Calculated properties

## cobalt digermanide (CoGe2) (space group No. 12)
HSE03 results
cell volume per atom: 14.1 Å³/atom

## CaHfN2 (space group Pmmn)
r²SCAN results
cell volume per atom: 15.7 Å³/atom

## TaRuW2Mo2 (space group I4/mmm)
DFT-LDA results
cell volume per atom: 15.2 Å³/atom

## ordered In0.8Ga0.2N (space group No. 166)
r²SCAN results
cell volume per atom: 12.0 Å³/atom

## ordered Mg0.5Zn0.5S (space group No. 115)
HSE results
cell volume per atom: 21.3 Å³/atom

## PbCd2SSe2 (space group No. 44)
PET-OMat-S (machine-learned potential) results
cell volume per atom: 31.9 Å³/atom

## Au2AlGaSe4 (space group I-4)
GGA-PBEsol results
cell volume per atom: 24.0 Å³/atom

## KHgBr3 (potassium mercury bromide) (space group No. 221)
r²SCAN results
cell volume per atom: 34.4 Å³/atom

## B2 PdAl, +1% uniaxial strain along [111]
rev-vdW-DF2 results
cell volume per atom: 14.4 Å³/atom

## Ga2Al2NP3 (space group Cm)
PET-OMat-S (machine-learned potential) results
cell volume per atom: 17.9 Å³/atom

## calcium carbonate (CaCO3) (space group No. 155)
GGA-PBEsol results
cell volume per atom: 12.4 Å³/atom
expt.: CaCO3 (R-3c): volume 12.27 Å³/atom (diffraction)

## Mn4CoAl5 (space group P4/mmm), +1% biaxial strain in the (001) plane
PET-OMat-S (machine-learned potential) results
cell volume per atom: 13.0 Å³/atom

## Fe5Ge3 (space group I4/mcm)
r²SCAN results
cell volume per atom: 12.8 Å³/atom

## WMo2SnSe8 (space group P3m1)
HSE06+D3(BJ) results
cell volume per atom: 20.0 Å³/atom

## ZrTiSSe3 (space group No. 6), +1% uniaxial strain along [001]
rev-vdW-DF2 results
cell volume per atom: 22.8 Å³/atom

## C3H3BrN2O3 (space group No. 11), +0.5% biaxial strain in the (001) plane
r2SCAN+rVV10 results
cell volume per atom: 11.5 Å³/atom

## SrNbO3 (strontium niobium oxide) (space group No. 186), at 15 GPa
r2SCAN+rVV10+SOC results
cell volume per atom: 12.5 Å³/atom
expt.: SrNbO3 (Pnma) at ambient pressure: volume 13.07 Å³/atom (diffraction)

## CaNiSi2 (calcium nickel silicide) (space group No. 65)
TM results
cell volume per atom: 16.4 Å³/atom

## BaCdAsF (space group P4/nmm)
MS0 results
cell volume per atom: 23.4 Å³/atom

## Cu2BiMnSe4 (copper bismuth manganese selenide) (space group No. 121)
r²SCAN results
cell volume per atom: 24.7 Å³/atom

## BaPdZn3 intermetallic (space group No. 221)
SG4 results
cell volume per atom: 22.9 Å³/atom

## Ag2Cu4Pt intermetallic (space group No. 44), +1.2% uniaxial strain along [100]
EAM (force field) results
remark: doubtful: it relaxed to a cell whose proportions differ from the given one's by over 8%
cell volume per atom: 13.9 Å³/atom

## rutile ruthenium dioxide, -2% biaxial strain in the (001) plane
optB88-vdW results
cell volume per atom: 10.5 Å³/atom
expt.: unstrained RuO2 (P42/mnm): volume 10.45 Å³/atom (diffraction)

## C14H12O8S4 (space group No. 2), +2% biaxial strain in the (001) plane
HSE06+D3 results
cell volume per atom: 11.8 Å³/atom
expt.: unstrained C14H12O8S4 (P-1): volume 11.43 Å³/atom (100 K, diffraction)

## Ga5AlN2As4 (space group No. 8)
PET-OMAD-S (machine-learned potential) results
cell volume per atom: 18.3 Å³/atom

## FePt2Co intermetallic (space group No. 47)
HSE results
cell volume per atom: 14.1 Å³/atom

## Mn3Ga intermetallic (space group No. 194), at 6 GPa
PET-OMat-S (machine-learned potential) results
remark: not the ground state
cell volume per atom: 11.4 Å³/atom

## Ni5CdP (space group P4/mmm)
HSE12s+SOC results
cell volume per atom: 12.0 Å³/atom

## bcc argon (space group No. 229)
HSE06+D3 results
cell volume per atom: 44.6 Å³/atom

## Nb2MoCo intermetallic (space group No. 123)
GGA-PBEsol results
cell volume per atom: 15.1 Å³/atom

## CaMgTi4O10 (space group Amm2)
MACE-MPA-0 (machine-learned potential) results
cell volume per atom: 14.4 Å³/atom

## CaCd2P2 (space group P-3m1), -1% biaxial strain in the (0001) plane
GGA-PBEsol results
cell volume per atom: 21.4 Å³/atom
expt.: unstrained CaCd2P2 (P-3m1): volume 22.28 Å³/atom (diffraction)